First-principles data

According to GGA-PBEsol, Zn3MgSe4 [P3m1] has a volume per atom of 23.3 Å^3/atom. At the SCAN level, SnPtBa6O2 [P4/mmm] shows a density of electronic states g(E) within roughly 0.2 eV on either side of the Fermi level of 0.504 states/eV per atom. At the SCAN level, Ta2LuYO8 [P2] (+2.4% biaxial strain parallel to (010), zero out-of-plane strain) shows a hole conductivity effective mass (directional harmonic mean) of 1.650 m0. At the revPBE level, NiS [Fm-3m] (-1% biaxial strain in the (001) plane) shows a N(EF) of 0.715 states/eV per atom, a mean Fermi velocity ⟨vF⟩ of 6.469 10⁵ m/s, a strain energy of 2.105 meV atom⁻¹ and a half-trace of the in-plane stress tensor (compression negative) of -3.029 GPa. According to MACE-MPA-0 (machine-learned potential), SnAuLi [P63/mmc] has a volume per atom of 19.6 Å^3/atom. In experiments on it, the volume is 19.01 Å³/atom (diffraction). At the GGA-PBE level, CoMnP [P-62m] shows a total magnetic moment per atom of 1.01 Bohr magnetons per atom. Experimentally, CoMnP (Pnma) has a saturation moment per atom of 1 μB (approximate). According to GGA-PBE, strontium zirconium trioxide [Imma] (-0.8% (001) biaxial strain) has a longest Zr bond length in the first coordination shell of 2.101 Å and an ε⊥ (normal to the (001) plane) of 0.516 %. According to rVV10, PbSi2CGe2 [P3m1] has a volume per atom of 19.6 Å^3/atom. According to GGA-PBEsol, Mo2CeCSi2 [P4/mmm] (+1.5% biaxial strain parallel to (110), zero out-of-plane strain) has a strain energy of 8.300 meV atom⁻¹ and a half-trace of the in-plane stress tensor (compression negative) of 5.880 GPa. According to revTPSS, Ru3Co [Pmm2] (on the lattice of Ru3Rh) has a total magnetic moment per atom of 0.20 Bohr magnetons per atom. According to GGA-PBE, SnGeScSb3Te8 [Pm] has a volume per atom of 32.2 Å^3/atom. At the GGA-PBEsol level, NbFePb2O6 [P4/mmm] (+1.5% [001]/[100] shear strain) shows a mean nearest-neighbour distance of 2.103 Å, a smallest first-neighbour distance of iron of 1.977 Å and a longest Fe bond length in the first coordination shell of 1.980 Å. At the GGA-PBEsol level, Al2In2As3Sb [Pm] shows a lowest ω_opt(Γ) (< 0 if imaginary) of 48.63 cm⁻¹. At the PET-MAD-S 1.6+D3(BJ) (machine-learned potential) level, SnPtS4 [C2/m] (+1.5% biaxial strain in the (001) plane) shows a strain energy of 3.105 meV atom⁻¹ and a half-trace of the in-plane stress tensor (compression negative) of 1.553 GPa. According to GGA-PBEsol, SnHf2SiO8 [P-1] (+0.5% (010) biaxial strain) has a strain energy of 0.547 meV atom⁻¹ and a half-trace of the in-plane stress tensor (compression negative) of 1.876 GPa. According to PBE+D3(BJ), InGa6As3Sb4 [R3m] has a computed VBM–CBM gap of 0.00 eV. At the GGA-PBE level, B2 ZnAu [Pm-3m] (-2% (001) biaxial strain) shows a density of electronic states g(E) within roughly 0.2 eV on either side of the Fermi level of 0.243 states/eV per atom, a mean Fermi velocity ⟨vF⟩ of 14.45 10⁵ m/s, a strain energy of -0.658 meV atom⁻¹ and a half-trace of the in-plane stress tensor (compression negative) of -0.699 GPa. According to HSE06@PBE, Sn3Sr2BaO9 [P4/mmm] (-3% (001) biaxial strain) has a computed smallest valence-to-conduction band gap at the same k-point of 4.263 eV. According to GGA-PBEsol, Ru4MoNb3 [Pmmm] has an enthalpy of formation of -0.07 eV per atom. At the LDA level, orthorhombic zinc silicon nitride (at p = 10 GPa) shows a computed smallest valence-to-conduction band gap at the same k-point of 4.137 eV. According to GGA-PBE, GeSi3O8 [P2/m] has an enthalpy of formation of -2.34 eV per atom. According to GFN1-xTB (tight binding), Ni3CoSi8 [C2/m] (+1% [010] uniaxial strain) has a volume per atom of 14.6 Å^3/atom. According to PET-OMAD-S (machine-learned potential), InAu3Se2 [Pmmm] (remark: doubtful: it relaxed to a cell whose proportions differ from the given one's by over 8%) has a volume per atom of 24.6 Å^3/atom. According to LDA, Rh [Fm-3m] has a volume per atom of 13.3 Å^3/atom. Measurements on it find a volume of 13.75 Å³/atom (diffraction). At the GGA-PBEsol level, cubic rubidium trifluorocadmate (+1.5% [001]/[110] shear strain) (remark: without LO-TO splitting) shows a highest phonon wavenumber at q = 0 (without LO–TO splitting) of 420 cm⁻¹. At the r²SCAN level, AlB2-type MgB2 [P6/mmm] shows a N(EF) of 0.221 states/eV per atom, a mean Fermi velocity ⟨vF⟩ of 8.739 10⁵ m/s, a Voigt–Reuss–Hill shear modulus of 127.3 GPa, an E_VRH of 299.1 GPa, an elastic tensor component C11 of 449.9 GPa and an elastic tensor component C12 of 46.66 GPa. When MgB2 (P6/mmm) is measured, the shear modulus is 115.6 GPa (polycrystal, 295 K, resonant ultrasound spectroscopy) and the Young's modulus is 273.5 GPa (ceramic, resonant ultrasound spectroscopy). According to TPSS, In2PAs [P-4m2] (at p = 1 GPa) has a computed smallest valence-to-conduction band gap at the same k-point of 0.176 eV. At the TPSS level, CuPt-type AlInP2 (-4.5% biaxial strain parallel to (0001), zero out-of-plane strain) shows a computed VBM–CBM gap of 0.92 eV. In experiments on Al0.5In0.5P (alloy, F-43m), the smallest direct gap is 2.61 eV (film, 6e+17 carriers per cm³, p-type cladding layer in laser structure, photoreflectance). According to GGA-PBEsol, Co8SiGe3 [P-6m2] has a computed VBM–CBM gap of 0.00 eV. At the rVV10 level, Sn4SSe3 [Pm] (remark: doubtful: the k-mesh, or the interpolation on it, may be too coarse) shows a volume per atom of 27.8 Å^3/atom. According to PBE0, SnPbCs2Br6 [P4/mmm] (+2.4% [100] uniaxial strain) has a computed smallest valence-to-conduction band gap at the same k-point of 2.425 eV. According to r²SCAN, Al6FeBa2O12 [R-3] has a total magnetic moment per atom of 0.19 Bohr magnetons per atom.